Compound, System, Method, Remark, Highest optical phonon frequency at Γ [1/cm], observed
tetragonal perovskite BaTiO3, "(001) in-plane biaxial strain of +1.5%, no out-of-plane cell relaxation", rigid-ion Morse (force field), doubtful; without LO-TO splitting, 623, "unstrained BaTiO3 (P4mm): highest zone-centre phonon 515 cm⁻¹ (single crystal, Raman)"